First-principles data

Formula  Space group  Case  observed  Method  Remark  Result
NaNbO3  R3c  -  NaNbO3 (orthorhombic, Pbcm): density = 4.55 g/cm³  r²SCAN+U  -  D_calc 4.55 g/cc; energy above the lowest-energy combination of other phases -51 meV atom⁻¹
AuYbSrAs  F-43m  -  -  DFT (PBE)  -  D_calc 8.61 g/cc; atomization energy per atom 3.27 eV/atom
ScAl4CON3  R3m  -  -  DFT (r2SCAN)  -  heat of formation -1.7 eV/atom
sulvanite VCu3S4  -  -  -  r²SCAN+rVV10  -  total magnetic moment per atom 0.0 μB/atom
CaPb3Se4  Pm-3m  -  -  hybrid DFT (HSE06)  -  theoretical smallest direct gap 0.73 eV
Au5MnY3  R-3  -  -  DFT (PBE)  -  D_calc 11.27 g/cc; energy above the lowest-energy combination of other phases 71 meV atom⁻¹; atomization energy per atom 4.24 eV/atom; DOS(EF) 0.61 per eV per atom
Li3Co2RuO6  C2/m  -  -  r²SCAN+U  the magnetic order is undecided  total magnetic moment per atom 0.0 μB/atom
CuNaO2  C2/m  -  -  hybrid DFT (HSE06)  -  theoretical electronic band gap 2.6 eV
NaRe2ON3  Pm  -  -  DFT (r2SCAN)  -  D_calc 8.94 g/cc; energy above the lowest-energy combination of other phases -38 meV atom⁻¹; atomization energy per atom 5.41 eV/atom
Ba2SiTe4  P2_1/m  -  -  r²SCAN+rVV10  -  total magnetic moment per atom 0.0 μB/atom
Ti2Ba2O5  P4/mmm  double counting: fixed, kelvin: 600  -  PBEsol+DMFT at 600 K with a fixed double counting  -  magnetic-ion contribution to the states at the poorer edge of the DMFT gap (0 if there is no gap or a wide band sets it) 0.0 %
BaHfN2  P4/nmm  -  -  DFT (r2SCAN)  -  r2SCAN high-frequency relative permittivity 6.53
Ti4As3  I-43d  -  -  DFT (r2SCAN)  -  D_calc 6.15 g/cc; atomization energy per atom 4.90 eV/atom; DOS(EF) 0.837 per eV per atom
AuRbTe  P6_3/mmc  -  volume = 32.81 Å³/atom (diffraction)  HSEsol  -  volume per atom 33 Å³/atom
trigonal K2GeF6  -  -  density = 3.32 g/cm³  DFT (PBE)  -  D_calc 3.18 g/cc; energy above the lowest-energy combination of other phases -81 meV atom⁻¹; atomization energy per atom 4.12 eV/atom
CsNiSe2H  P2_1/m  -  -  DFT (r2SCAN)  -  heat of formation -0.6 eV/atom
Tl3BrF2  Cmcm  -  -  DD-r²SCANH with spin-orbit coupling  -  theoretical electronic band gap 4.8 eV
Al3ThLa2  Cmcm  -  -  DFT (r2SCAN)  -  heat of formation -0.4 eV/atom
MnPoF6  Fm-3m  -  -  PBE+U  -  total magnetic moment per atom 0.0 μB/atom
Cs3FrCl4  Pm-3m  -  -  hybrid DFT (HSE06)  -  theoretical smallest direct gap 5.94 eV
Rb2PdUO5  P4/mmm  -  -  r²SCAN+rVV10  -  total magnetic moment per atom 0.0 μB/atom
Ac3Rb2AsS4  R-3m  -  -  r²SCAN+rVV10  -  mass of sulfur liberated in step 1 relative to initial sample mass 1.5 %
CsCdBr3  P63/mmc  -  density = 4.77 g/cm³ (hexagonal)  DFT (r2SCAN)  -  D_calc 4.56 g/cc; energy above the lowest-energy combination of other phases -24 meV atom⁻¹; atomization energy per atom 2.65 eV/atom
Te2Cl  C2/m  -  -  HSEsol  -  total magnetic moment per atom 0.0 μB/atom
Bi2AgSe3Cl  P2_1/m  -  -  r²SCAN+rVV10  -  rigidity modulus 19 GPa; Young's modulus 50 GPa
Zn2TlRbF6  Fm-3m  -  -  HSEsol  -  heat of formation -2.5 eV/atom
POBr3  Pnma  -  volume = 29.13 Å³/atom (diffraction)  r²SCAN+D4  -  volume per atom 28 Å³/atom
HgRb2O2  P4_2/mcm  -  -  hybrid DFT (HSE06)  -  theoretical electronic band gap 3.4 eV
Na4Ti11O24  Amm2  -  -  r²SCAN+rVV10  -  total magnetic moment per atom 0.0 μB/atom
Ho5In3  I4/mcm  -  -  linear response in r²SCAN  -  electron-phonon mass enhancement parameter λ at the r2SCAN level 0.47
Li3Cd2Fe3S8  Cc  -  -  r²SCAN+rVV10  -  D_calc 3.33 g/cc; energy above the lowest-energy combination of other phases 33 meV atom⁻¹; atomization energy per atom 3.78 eV/atom
PaIr3B2  P6/mmm  -  -  DFT (r2SCAN)  -  heat of formation -0.7 eV/atom